Formula & Symmetry & System & measured & Theory & Remark & Result \\
\hline
B3N2As & R32 & -0.75% biaxial strain in the (0001) plane & - & HLE17 & - & calculated VBM–CBM gap 1.55 eV \\
C$_{14}$H$_{9}$I & No. 62 & external pressure of 3 GPa & - & vdW-DF2 & - & electron effective mass m* 1.56 m_0 \\
Mg$_{3}$STe$_{2}$ & No. 44 & - & - & hybrid DFT (HSE06) & - & calculated smallest valence-to-conduction band gap at the same k-point 2.934 eV \\
Rb$_{4}$In$_{4}$As$_{3}$P & No. 1 & - & - & DFT-PBEsol & - & calculated smallest valence-to-conduction band gap at the same k-point 0.705 eV \\
intermetallic TaAl & No. 221 & - & - & PET-OMat-S (machine-learned potential) & - & mean atomic volume 16.7 A^3/atom \\
rubidium erbium vanadium oxide Rb$_{3}$ErV$_{2}$O$_{8}$ & No. 164 & (11$\bar{2}$0) biaxial strain, ε$_{∥}$ = +2.4%, ε$_{⊥}$ = 0 & - & hybrid DFT (HSE06) & not the ground state & largest single-site spin moment (m$_{max}$) 2.958 Bohr magnetons \\
CaNiN & P4/mmm & - & CaNiN (P42/mmc): volume 14.98 Å³/atom (diffraction) & MACE-MPA-0 (machine-learned potential) & - & mean atomic volume 14.9 A^3/atom \\
C8H8Fe2N8O4S2 & P-1 & - & - & r2SCAN+D3(BJ) & doubtful & cell parameter along the b axis 7.569 angstrom; lattice constant c 8.680 angstrom \\
CaCu6Ga2 & P4/mmm & on the lattice of CaCu6Si2 & - & DFT (r2SCAN) & - & DOS within ~0.2 eV of E$_{F}$ 0.332 states/eV per atom \\
SrCaTe4 & P4/nbm & - & - & DFT-PBEsol & - & bulk modulus 39 GPa \\
LaSiO & No. 166 & - & - & DFT-PBEsol & - & a 3.938 angstrom; lattice constant c 26.32 angstrom; ρ$_{calc}$ 5.157 g/cc; mean distance to the closest neighbouring atom 2.393 angstrom \\
Sb$_{3}$NbO$_{7}$ & No. 20 & - & - & DFT (LDA) & doubtful: it includes the strain energy of another functional's geometry & ΔE$_{f}$ -2.03 eV atom⁻¹ \\
MnIr2Al4 & R-3m & - & - & DFT (LDA) & - & DOS within ~0.2 eV of E$_{F}$ 0.366 states/eV per atom; near-E$_{F}$ spin polarization -23.38 %; largest single-site spin moment (m$_{max}$) 2.752 Bohr magnetons \\
HfWVTe6 & P3m1 & - & - & r2SCAN+rVV10 & - & magnetic moment per atom 0.14 μB per atom \\
InGaB$_{2}$N$_{4}$ & No. 1 & - & - & DFT (r2SCAN) & - & ρ$_{calc}$ 5.885 g/cc; mean distance to the closest neighbouring atom 1.734 angstrom; a 6.031 angstrom; cell parameter along the b axis 6.034 angstrom; lattice constant c 6.452 angstrom \\
cobalt rhodium arsenide CoRhAs$_{2}$ & No. 11 & - & - & DFT (r2SCAN) & - & DOS within ~0.2 eV of E$_{F}$ 0.580 states/eV per atom; G$_{Hill}$ 77.08 GPa; Hill Young's modulus E$_{H}$ 201.1 GPa; Poisson's ratio (Hill) 0.304; longitudinal acoustic velocity (polycrystalline average) 5.516 km s⁻¹; aggregate shear-wave velocity V$_{S}$ 2.926 km s⁻¹ \\